Calculated properties

At the LDA level, Sb2WO6 in Aea2 (-2% biaxial strain in the (001) plane) shows a volume of 12.7 Å³/atom. Measurements on unstrained Sb2WO6 (P-1) find a volume of 14.04 Å³/atom (295 K, diffraction).
According to MACE-MPA-0 (machine-learned potential), hexagonal Co₆ZrSiGe₅ in P6mm (+3% biaxial strain in the (0001) plane) has a volume of 13.7 Å³/atom.
According to PBE, Ta4PBr in P4mm has a volume of 19.8 Å³/atom.
According to SevenNet-0 (machine-learned potential), Pb2ZrSnO6 in P4mm has a volume of 14.7 Å³/atom.
At the SevenNet-l3i5 (machine-learned potential) level, Pb2YTaS6 in C2/m shows a volume of 24.7 Å³/atom.
According to PET-OMAD-S (machine-learned potential), SnGeN2 in Ima2 (-1.5% biaxial strain in the (001) plane) has a volume of 13.5 Å³/atom.
At the vdW-DF2 level, monoclinic Hf₅N₅O₂ in C2/m (-1% uniaxial strain along [010]) shows a volume of 12.3 Å³/atom.
According to r2SCAN, HfSiO4 in I41md (at 5 GPa) has a volume of 9.9 Å³/atom. In experiments on HfSiO4 (I41/amd) at ambient pressure, the volume is 10.73 Å³/atom (diffraction).
At the LAK level, NdAlGe in I41md (+2.4% biaxial strain in the (001) plane) shows a volume of 24.3 Å³/atom.
At the r2SCAN level, rock-salt NbC in Fm3̄m (at 4.5 GPa) shows a volume of 11.1 Å³/atom. Measurements on NbC (Fm-3m) at ambient pressure find a volume of 11.16 Å³/atom (diffraction).
According to PBEsol, trigonal ordered Sc₀.₅Ga₀.₅N in P3m1 has a volume of 13.0 Å³/atom.
At the PBE level, cubic FeCoAgPb in F4̄3m (at 6 GPa) shows a volume of 15.8 Å³/atom.
According to GFN1-xTB (tight binding), Ge15Si in Pm has a volume of 24.2 Å³/atom.
According to LDA, monoclinic SnGeSSe in Pm has a volume of 22.7 Å³/atom.
At the PBE+U level, hexagonal EuScCu₁₂As₇ in P6̄ shows a volume of 15.9 Å³/atom.
According to r2SCAN, TiSi3C4 in P3m1 has a volume of 11.0 Å³/atom.
At the PET-MAD-S 1.6 (machine-learned potential) level, zinc-blende InSb in F-43m shows a volume of 35.0 Å³/atom. Experimentally, it has a volume of 33.85 Å³/atom (diffraction).
At the RPBE level, orthorhombic WAlN₂ in Pmm2 shows a volume of 9.9 Å³/atom.
According to WC, orthorhombic CaLi₂ in Imma has a volume of 27.2 Å³/atom. In experiments on CaLi2 (Fd-3m), the volume is 28.94 Å³/atom (diffraction).
According to r2SCAN, La2AsN2 in I4/mmm (at 2 GPa) has a volume of 21.1 Å³/atom.
At the PBEsol level, tetragonal In₂BAlN₄ in I4̄ (-2% biaxial strain in the (001) plane) shows a volume of 10.9 Å³/atom.
At the LDA level, trigonal ordered AlP₀.₅As₀.₅ in P3m1 (+2% biaxial strain in the (0001) plane) shows a volume of 21.8 Å³/atom.
At the PBE level, monoclinic La₂YLuO₆ in Pm shows a volume of 15.0 Å³/atom.
At the SevenNet-l3i5 (machine-learned potential) level, rhombohedral In₄PAs₂Sb in R3m (+2% biaxial strain in the (0001) plane) shows a volume of 31.3 Å³/atom.
At the PBE+SOC level, trigonal GaAl₂Sb₃ in P3m1 (+0.8% biaxial strain in the (10-10) plane) shows a volume of 30.4 Å³/atom.
According to rigid-ion Morse (force field), orthorhombic ordered Sn₀.₂₅Ge₀.₇₅O₂ in Pmmm (-1.5% biaxial strain in the (001) plane) has a volume of 9.8 Å³/atom.
According to SevenNet-l3i5 (machine-learned potential), rhombohedral GaTaCGe in R3m has a volume of 17.2 Å³/atom.
According to rev-vdW-DF2, hexagonal BP in P6̄m2 has a volume of 15.9 Å³/atom. Experiment gives BP (F-43m) a volume of 11.77 Å³/atom (diffraction).
According to rigid-ion Morse (force field), tetragonal ZrO₂ (-0.75% uniaxial strain along [110]) (remark: doubtful) has a volume of 11.0 Å³/atom. In experiments on unstrained ZrO2 (P42/nmc), the volume is 11.13 Å³/atom (diffraction).
According to GFN1-xTB (tight binding), NbW6 in Fmmm (+0.5% uniaxial strain along [001]) has a volume of 17.0 Å³/atom.
According to SevenNet-0+D3(BJ) (machine-learned potential), YAl3N4 in C2/m has a volume of 10.2 Å³/atom.
According to LDA, 2H-Si₀.₅Ge₀.₅ (+1.2% biaxial strain in the (0001) plane) has a volume of 21.0 Å³/atom.